{"formula": "Zr4PdPt3Ge4 (zirconium palladium platinum germanide)", "sg": "P-43m", "xc": "OFR2", "harmonic mean of the directional hole effective masses [m₀]": 0.414}
{"formula": "AgGa3As2Te2", "sg": "P-4m2", "xc": "PET-OMat-S (machine-learned potential)", "lowest Γ-point phonon frequency excluding acoustic modes (imaginary reported as negative) [1/cm]": 30.27}
{"formula": "NaGaAs (sodium gallium arsenide)", "sg": "C2/m", "case": "[001], [010] shear strain component = +3.38%", "xc": "rSCAN", "E_strained − E_unstrained [meV atom⁻¹]": 1.142, "σ_shear [GPa]": 0.462}
{"formula": "ordered Fe2Sb0.75As0.25", "sg": "I4mm", "xc": "r2SCAN+rVV10", "net magnetization [μB per atom]": 1.81}
{"formula": "BaAg2Sn2", "sg": "I4/mmm", "xc": "DFT (PBEsol)", "V/N [Å^3/atom]": 26.0, "observed": "volume = 26.26 Å³/atom (diffraction)"}
{"formula": "MgP2O6", "sg": "C2/m", "xc": "HISS+SOC", "computed direct gap Eg,dir [eV]": 8.766}
{"formula": "intermetallic Au8Sn", "sg": "I4/mmm", "xc": "DFT (PBEsol)", "V/N [Å^3/atom]": 17.6}
{"formula": "intermetallic Ti2WNi", "sg": "P4/mmm", "xc": "hybrid DFT (HSE06)", "bulk modulus [GPa]": 183}
{"formula": "ScGaAl2N4", "sg": "P-42m", "xc": "DD-r2SCANH", "computed band gap [eV]": 4.77}
{"formula": "TiNbGe2As2", "sg": "P4mm", "xc": "HISS", "remark": "without LO-TO splitting", "highest Γ-point phonon frequency [1/cm]": 315}
{"formula": "ScYSe3 (scandium yttrium selenide)", "sg": "P21/m", "xc": "TASK", "me* [m₀]": 1.17}
{"formula": "RuSbAs", "sg": "Pmn21", "xc": "DFT (r2SCAN)", "remark": "without LO-TO splitting", "highest Γ-point phonon frequency [1/cm]": 273}
{"formula": "Sn3PtS4Se2Te2", "sg": "P1", "xc": "r2SCAN+D3(BJ)", "average nearest-neighbor distance around Sn (CN = 6) [Å]": 2.691}
{"formula": "LiNbO3-type ZnSnO3", "sg": "R3c", "case": "+1.5% uniaxial strain along [1-100]", "xc": "DFT-LDA", "E_strained − E_unstrained [meV atom⁻¹]": 1.710, "uniaxial stress σ (positive in tension) [GPa]": 3.439}
{"formula": "AlSiP", "sg": "P3m1", "case": "(0001)-plane biaxial strain: -4.5%", "xc": "PET-MAD-S 1.6+D3(BJ) (machine-learned potential)", "lattice thermal conductivity (κxx + κyy + κzz)/3 at 300 K [W m-1 K-1]": 99.79, "lattice contribution to the thermal conductivity normal to the c axis at 300 K [W m-1 K-1]": 101.1, "κL along the c axis at 300 K [W m-1 K-1]": 97.18, "mean phonon thermal conductivity κph at 300 K, excluding phonon-isotope scattering [W m-1 K-1]": 101.2}
{"formula": "intermetallic Sc3Ni6Zn2In", "sg": "Immm", "xc": "HISS", "computed band gap [eV]": 0.00}